Calculated properties

DFT-r2SCAN predicts that AcPd2Al3 (space group Cmcm) has a cell volume per atom of 19.7 Å^3/atom.

r2SCAN0 predicts that cesium magnesium fluoride (space group P6₃/mmc) has an E_form of -3.55 eV per atom.

r2SCAN+U gives elpasolite Rb₂KCrF₆ an E_form of -3.13 eV per atom.

DFT-r2SCAN gives KPbF₃ (space group R3c) a ρ_calc of 5.24 g/cc, a decomposition energy (negative if stable) of 7 meV/atom and a cohesive energy (E_coh) of 3.96 eV per atom.

HSE06+D3 gives gallium selenide (space group C2/m) a net magnetization of 0.00 μB/atom.

DFT-HSE06 predicts that potassium lutetium sulfide (space group R3̄m) has a theoretical direct gap Eg^dir of 4.21 eV.

DFT-r2SCAN predicts that germanium (space group I4/mmm) has an E_form of 0.30 eV per atom.

DFT-r2SCAN predicts that Th₂Co₉Ni₈ (space group R3̄m) has a cell volume per atom of 12.8 Å^3/atom.

DFT-HSE06 predicts that Hg₄O₂BrF (space group P1̄) has a theoretical band-gap energy of 2.34 eV.

DFT-r2SCAN gives Eu₂FeN₂H₂ (space group I4/mmm) an incompressibility of 125 GPa.

DFT-r2SCAN gives SrLu₂TiO₆ (space group P2₁) a cell volume per atom of 12.5 Å^3/atom.

r2SCAN+U predicts that NiFeO(AsO₄) (space group Imma) has a ρ_calc of 4.71 g/cc and a decomposition energy (negative if stable) of 48 meV/atom.

In the lab, NaFeO2 (R-3m) shows a saturation moment per atom of 1.25 μB (in a saturating field, pulsed-field magnetization to 25 T). DFT-r2SCAN gives sodium ferrite (space group I4̄2d) a net magnetization of 0.00 μB/atom.

GW (G₀W₀@r2SCAN) predicts that IrSeI (space group F-43m) (start: r²SCAN) has a theoretical band-gap energy of 1.80 eV.

DFT-r2SCAN gives BaSi₆ON₈ (space group Pnnm) a net magnetization of 0.00 μB/atom.

r2SCAN+U+rVV10 predicts that WCl4 (space group Fdd2) has a net magnetization of 0.00 μB/atom.